Computed values

Within PBEsol, trigonal K₂TiF₆ (potassium hexafluorotitanate) [P3̄m1, no. 164] is found to have a cell volume per atom of 15 A^3/atom. In the lab, it shows a volume of 14.63 Å³/atom (diffraction).
Within PBE, Pt (platinum) is found to have a cell volume per atom of 16 A^3/atom. In experiments on it, the volume is 15.08 Å³/atom (diffraction).
BaCaF4 [R-3m] was studied in PBEsol, where its cell volume per atom equals 16 A^3/atom.
Within r²SCAN, HfSnO4 [I41/a] is found to have a cell volume per atom of 11 A^3/atom.
cubic ordered Al₀.₂₅Ga₀.₇₅Sb [P4̄3m, no. 215] was studied in PBEsol, where its cell volume per atom equals 29 A^3/atom.
Within rVV10, trigonal Hf₃SnS₈ [P3̄m1, no. 164] is found to have a cell volume per atom of 23 A^3/atom.
Within PBE, β-molybdenum disilicide [P6₂22, no. 180] is found to have a cell volume per atom of 14 A^3/atom. As measured, MoSi2 (I4/mmm) has a volume of 13.42 Å³/atom (diffraction).
cubic Na₃Ag₅Se₄ [P4̄3m, no. 215] was studied in r²SCAN, where its cell volume per atom equals 23 A^3/atom.